Computed values

According to DFT-LDA, 2H-tungsten disulphide (under uniaxial strain of -1.5% in the [1-100] direction) has a volume per atom of 17 Å³/atom. Experiment gives unstrained WS2 (P63/mmc) a volume of 17.68 Å³/atom (diffraction).
At the r2SCAN meta-GGA level, monoclinic aluminium telluride (Cc) (pressurized to 1 GPa) shows a volume per atom of 31 Å³/atom.
At the DFT (PBEsol) level, trigonal Al4CuRu (P3m1) shows a volume per atom of 15 Å³/atom.
At the PET-OMat-S (machine-learned potential) level, Pd4Ge (Cmmm) shows a volume per atom of 16 Å³/atom.
According to GFN1-xTB (tight binding), Ge3C (R3m) (-0.75% uniaxial strain along [11-20]) has a volume per atom of 19 Å³/atom.
At the AM05 level, tetragonal CaRbCsCl4 (I4mm) shows a volume per atom of 35 Å³/atom.
According to PET-OMat-S (machine-learned potential), orthorhombic NiZn3Sr2Si4N2 (C222) has a volume per atom of 17 Å³/atom.
At the r2SCAN meta-GGA level, orthorhombic In4Cu3 (Cmmm) shows a volume per atom of 19 Å³/atom.